Formula & Symmetry & Case & Theory & Result & measured \\
\hline
wadsleyite-type GeMn$_2$O$_4$ & - & - & r2SCAN & bulk modulus 160 GPa & GeMn2O4 (olivine, Pnma): bulk modulus 123 GPa (powder, 300 K, high-pressure synchrotron x-ray diffraction) \\
BeSnTe$_4$Tl$_2$ & I$\bar{4}$2m & - & r2SCAN+rVV10 & magnetic moment 0.00 Bohr magnetons per atom & - \\
La$_3$NS$_3$ & Pnma & - & r2SCAN & a-axis lattice thermal conductivity at room temperature (r2SCAN, phonon BTE) 1.30 W m-1 K-1; b-axis lattice thermal conductivity at room temperature from the Boltzmann transport equation with r2SCAN 3.61 W m-1 K-1; c-axis κ$_{lat}$ at room temperature from first-principles Boltzmann transport (r²SCAN) 1.39 W m-1 K-1; phonon mean free path at 50% cumulative lattice thermal conductivity at room temperature (BTE, r2SCAN) 14.6 nm; r2SCAN-BTE orientationally averaged lattice thermal conductivity at room temperature in the isotopically pure limit 2.11 W m-1 K-1; four-phonon scattering rate of heat-carrying phonons normalized to their total rate at room temperature (Boltzmann equation, r2SCAN functional) 5.5 % & - \\
L12 FePd$_3$ (111) & - & - & r2SCAN & electron work function 4.92 eV & - \\
ordered CuIn$_{0.5}$Ga$_{0.5}$S$_2$ & I$\bar{4}$ & - & r2SCAN & LTC in the direction of easiest heat flow at room temperature from the phonon Boltzmann equation at the r2SCAN level 8.08 W m-1 K-1 & - \\
Ca$_3$Ni$_2$Sn$_7$ & Cmmm & - & r2SCAN+rVV10, from the optical spectrum & conduction-electron plasma energy 4.46 eV & - \\
Bi3SeS3 & P21/m & - & r2SCAN+rVV10 & formation energy per atom -0.31 eV atom⁻¹ & - \\
HfI$_2$S$_2$ & C2/m & - & HSE06 & theoretical minimum direct band gap 2.46 eV & - \\
CGaHf$_2$ & P6$_3$/mmc & - & r2SCAN+rVV10 & magnetic moment 0.00 Bohr magnetons per atom & - \\
Ba$_2$CuSn$_3$ (012) & Fmmm & - & r2SCAN+rVV10 & γ$_{surf}$ 0.73 J/m^2 & - \\
Ti3P-type Nb$_3$Si (210) & - & - & r2SCAN & γ$_{surf}$ 2.50 J/m^2 & - \\
Ca3Se2S & Cc & - & HSE06 & theoretical minimum direct band gap 4.15 eV & - \\
double perovskite In$_2$MnNiO$_6$ & - & - & r2SCAN+rVV10 & density ρ 7.12 g/cm3; decomposition energy ΔE$_d$ (compound minus competing phases) 41 meV per atom; cohesive energy of the solid 4.89 eV atom⁻¹ & - \\
BaSiO3 & Pnma & - & r2SCAN & magnetic moment 0.00 Bohr magnetons per atom & - \\
HgIn$_4$P$_4$S & I$\bar{4}$ & Zn$_{In}$ defect & the study of a defect (r2SCAN, against HSE06's band edges) & energy of formation of the defect with the Fermi energy at the gap centre, in the growth limit that favours it 1.01 eV & - \\
Ag$_2$Ba$_2$Te$_3$ & C2/m & - & r2SCAN & magnetic moment 0.00 Bohr magnetons per atom & - \\
ilmenite MgO$_3$Sn & - & - & r2SCAN with the gap of HSE06, with independent particles & n$_{max}$ at 633 nm 1.88 & - \\
Ag$_3$AsSe$_4$ & Pmn2$_1$ & - & r2SCAN & r2SCAN electron-phonon coupling constant λ at a doping of 0.1 holes per atom 0.60; logarithmic average phonon frequency ω$_{log}$ at 0.1 holes per atom in r2SCAN 7.0 meV; superconducting critical temperature T$_c$ at a hole doping of 0.1 per atom (anisotropic theory, r2SCAN) 1.8 K; r2SCAN T$_c$ for p-type doping of 0.1 holes per atom 1.6 K & - \\
Ba$_2$MoO$_4$ & Immm & - & r2SCAN+U & bulk modulus 122 GPa & - \\
BaS$_3$Te (011) & Pnma & - & r2SCAN+rVV10 & ionization potential 5.05 eV & - \\
GaPSZn & R3m & - & HSE06+D3 & theoretical minimum direct band gap 2.95 eV; theoretical E$_{gap}$ with SO coupling 2.76 eV; density ρ 4.21 g/cm3; decomposition energy ΔE$_d$ (compound minus competing phases) 29 meV per atom & - \\
Cu2TcBr6 & P21/c & - & r2SCAN & cell volume per atom 25.6 Å³/atom & - \\
Ag$_2$HgI$_4$ & P$\bar{4}$2m & - & r2SCAN, of the electrons alone, at long wavelengths & linear birefringence 0.026; optical refractive index 2.280 & - \\
orthorhombic CaO$_3$Zr & Pnma & - & r2SCANh & ion-clamped dielectric constant 4.06; lowest optical phonon frequency ω$_{opt}$(Γ) 93 1/cm; highest Γ-point phonon frequency including LO–TO splitting 782 1/cm & - \\